In2CO (space group R3m, rhombohedral), (11-20) face, film 3.7 angstroms in thickness | r²SCAN | CBM depth below vacuum 4.53 eV
rock salt magnesium sulfide, (001) face, film 7.8 angstroms in thickness | HSE06@PBE | CBM depth below vacuum 2.45 eV
In6P5As (space group Cm, monoclinic), (010) face, film 6.3 angstroms in thickness | GGA-PBE | CBM depth below vacuum 4.69 eV
PbCdSSe (space group R3m, rhombohedral), (11-20) face, film 8.5 angstroms in thickness | r²SCAN | CBM depth below vacuum 3.47 eV
Ge2Si (space group Cmcm, orthorhombic), (001) face, d_slab = 6.6 Å, hydrogen termination | GGA-PBE | CBM depth below vacuum 3.80 eV
tin diselenide, two-dimensional (2D) nanosheet | LDA | CBM depth below vacuum 5.53 eV
Tl4H3F, two-dimensional (2D) nanosheet | GGA-PBE (remark: doubtful) | CBM depth below vacuum 3.37 eV
ordered InTe0.5Se0.5, two-dimensional (2D) nanosheet | HSE06@PBE (remark: doubtful) | CBM depth below vacuum 3.95 eV
tungsten disulfide (space group P63/mmc, hexagonal), two-dimensional (2D) nanosheet, 4L | PBE+SOC | CBM depth below vacuum 4.10 eV [experiment: WS2 (R3m): electron affinity 3.62 eV (film, 1 layer, inverse photoemission with UPS)]
ordered In0.75Ga0.25Te (space group Pm, monoclinic), two-dimensional (2D) nanosheet, 2L | HSE06@PBE (remark: doubtful) | CBM depth below vacuum 3.90 eV
chalcopyrite BeSnAs2, (110) face, film 4.0 angstroms in thickness | GGA-PBEsol | CBM depth below vacuum 4.44 eV
TiSiN2O (space group Cc, monoclinic), (010) face, film 5.8 angstroms in thickness | HSE | CBM depth below vacuum 2.83 eV